DFT results

Formula; Symmetry; System; Theory; Remark; Result; measured
boron nitride; F-43m; (110) facet, 3.8 Å slab; PBE; -; calculated smallest valence-to-conduction band gap at the same k-point 0.667 eV; BN (hexagonal (h-BN), P63/mmc): smallest direct gap = 6.4 eV (film, 300 K, photocurrent spectroscopy)
Mn2CoNi; P4/mmm; (110) surface, 6.1 Å film; BLYP; doubtful: it includes the strain energy of another functional's geometry; surface energy per unit area 1.79 J/m^2; -
layered lithium niobite; -; (11-20) facet, 7.2 Å slab; HSE06@PBE; -; IP 3.07 eV; -
MgPb4SnS6; P2/m; -; HSE06; -; calculated E_gap 0.53 eV; -
ZrSe2; -; sheet; RPBE; -; IP 5.63 eV; -
MgPt2Al; -; (001) film, about 10 Å thick (on the ordered crystal's own axes), with Zn for the outermost Mg; PBEsol; -; "mean nearest-neighbour distance 2.548 Å; distance between the outermost atomic planes 8.171 Å; substituent–host NN distance in the slab 2.589 Å"; -
ordered AlAs0.5P0.5; Cm; -; r2SCAN; -; harmonic mean of the directional hole effective masses 0.398 m₀; -
Ba2CaZr3O9; Amm2; -; PBE; -; E_form -3.25 eV per atom; -
yttrium platinum antimonide; F-43m; (110) facet, 13.8 Å slab; HSE06; -; IP 3.76 eV; -
NbMoN2; P-6m2; -; AM05; -; density of states N(E) averaged over approximately E_F ± 0.4 eV 0.532 states/eV per atom; -
CdZn2O3; Imm2; (010) facet, 5.0 Å slab; PBEsol; -; IP 6.16 eV; -
platinum diarsenide; C2/m; -; PBEsol; -; mean atomic volume 18.1 Å³/atom; PtAs2 (Pa-3): volume = 17.71 Å³/atom (diffraction)
Cd3HgSe4; P-43m; -; HSE06; -; calculated E_gap 1.00 eV; -
orthorhombic Ag3Sn; -; (100) facet, 7.3 Å slab; PET-MAD-S 1.6 (machine-learned potential); -; surface energy per unit area 0.72 J/m^2; -
manganese(II) sulfide; I-4m2; -; PBE; -; maximum local spin moment 3.840 μB; MnS (α, Fm-3m): ordered moment = 5 μB (for Mn, 4.2 K)
ordered Sn1.5Ge0.5C; P3m1; -; r2SCAN; doubtful: it includes the strain energy of another functional's geometry; E_form 0.73 eV per atom; -
ZnCl2; Pna21; -; PBEsol; -; harmonic mean of the directional hole effective masses 1.355 m₀; -
sodium disulfide; P31m; neutral hydrogen in an interstitial position (H_i), in the sulfur-rich limit, using a cell of 36 atoms; PBEsol; -; defect formation enthalpy ΔH_f 0.39 eV; -
Cd5SSe2Te2; R3m; -; PBE; without LO-TO splitting; highest Γ-point phonon frequency 257 cm-1; -
Fe2CoAl; P4/mmm; (110) facet, 3.9 Å slab; PBEsol; -; "mean nearest-neighbour distance 2.358 Å; slab thickness d between the centres of the outermost atoms 2.390 Å; shortest interatomic distance 2.298 Å"; -
TiGe2O6; C2; -; r2SCAN; -; "density ρ 3.549 g/cc; mean nearest-neighbour distance 1.751 Å; unit-cell parameter a 9.456 Å; length of lattice vector b 4.969 Å; cell length c 5.759 Å; lattice angle β of the conventional cell 91.25 °"; -
Ba2CuHgS4; P4/mmm; P substituting for S (5-fold site), 1 in 16; PBEsol; -; energy of substitution 2.02 eV; -
MoFe2B4; Immm; -; PBEsol; -; total magnetic moment per atom 0.19 μ_B/atom; -
Ag2NiSn; P4/nmm; (100) facet, 6.3 Å slab; PBEsol; -; surface energy per unit area 1.15 J/m^2; -
ordered Sc0.8Al0.2N; Immm; (010) facet, 4.4 Å slab; r2SCAN; -; "mean nearest-neighbour distance 2.101 Å; slab thickness d between the centres of the outermost atoms 2.625 Å; shortest interatomic distance 1.992 Å"; -
Ba2SrTi3O9; P-3m1; -; r2SCAN; -; mean atomic volume 12.5 Å³/atom; -
ordered Ga0.75Al0.25N; Cm; (010) facet, 6.3 Å slab; LDA; -; IP 6.23 eV; -
ordered Sn0.5Si0.5O2; C222_1; phosphorus on the oxygen site (PO) (site 1 of 2), with 12.5% phosphorus; PBEsol+D3(BJ); -; "total spin moment per cell 1 μB; maximum local spin moment 0.311 μB"; -
ordered Mg0.4Zn0.6Te; Imm2; -; PBE+D3(BJ); doubtful: it includes the strain energy of another functional's geometry; E_form -0.60 eV per atom; -
CdCl2-type nickel(II) iodide; -; two-dimensional structure, number of layers: 1; rev-vdW-DF2; not the ground state; "mean nearest-neighbour distance 2.721 Å; distance between the outermost atomic planes 3.030 Å; unit-cell parameter a 3.916 Å"; -
KYS2; R-3m; (11-20) surface, 6.1 Å film; r2SCAN+D3(BJ); -; CBM depth below vacuum 2.29 eV; -
ordered MgSn0.5Ge0.5O3; R3; neutral germanium antisite on the magnesium site (GeMg) (site 1 of 2), periodic cell with 40 atoms; PBEsol; -; "average outward displacement of the defect's nearest neighbors 0.103 Å; maximum change in position of a host atom 0.190 Å"; -